First-principles data

| formula | symmetry | system | experiment | method | atomic volume [Å3/atom] |
|---|---|---|---|---|---|
| cubic Cs3Sb | Fm-3m | -2% uniaxial strain along [110] | - | r2SCAN meta-GGA | 48.9 |
| Al2GaInO6 | R3 | - | - | MACE-MPA-0 (machine-learned potential) | 10.1 |
| AlBiO4 | P63mc | - | - | DFT (PBE) | 26.4 |
| Co3Fe2Ni | P3m1 | biaxially strained by +3% in the (11-20) plane | - | EAM (force field) | 11.7 |
| tungsten(IV) sulfide (WS2) | P63/mmc | biaxially strained by +3% in the (0001) plane | unstrained WS2 (P63/mmc): volume 17.68 Å³/atom (diffraction) | SevenNet-l3i5+D3(BJ) (machine-learned potential) | 18.3 |
| O6PbSrTi2 | I-42m | - | - | SevenNet-l3i5+D3(BJ) (machine-learned potential) | 12.1 |
| Co3Ir | Pmm2 | biaxially strained by +3% in the (001) plane | - | SevenNet-0 (machine-learned potential) | 12.0 |
| full-Heusler Co2MnSb | - | - | - | DFT (PBE) | 13.6 |
| cinnabar-type mercury oxide | - | - | HgO (Imm2): volume 16.13 Å³/atom (diffraction) | r²SCAN+D3(BJ) | 16.2 |
| hafnium dioxide (HfO2) | P42/nmc | biaxially strained by +1% in the (001) plane | unstrained HfO2 (P21/c): volume 11.53 Å³/atom (diffraction) | CHGNet 0.3.0 (machine-learned potential) | 11.5 |
| LiSbSe2 | Cmme | - | - | DFT (PBE) | 23.6 |
| lead zirconium oxide (PbZrO3) | Pm-3m | at 5 GPa | PbZrO3 (Pbam) at ambient pressure: volume 14.25 Å³/atom (300 K, diffraction) | revTPSS | 14.0 |